Calculated properties

TiRu in Pnma | vdW-DF-cx | volume per atom 14.6 Å^3/atom; vs lab value: TiRu (Pm-3m): volume = 14.47 Å³/atom (diffraction)
VCo in P2/m | GGA-PBEsol | volume per atom 11.3 Å^3/atom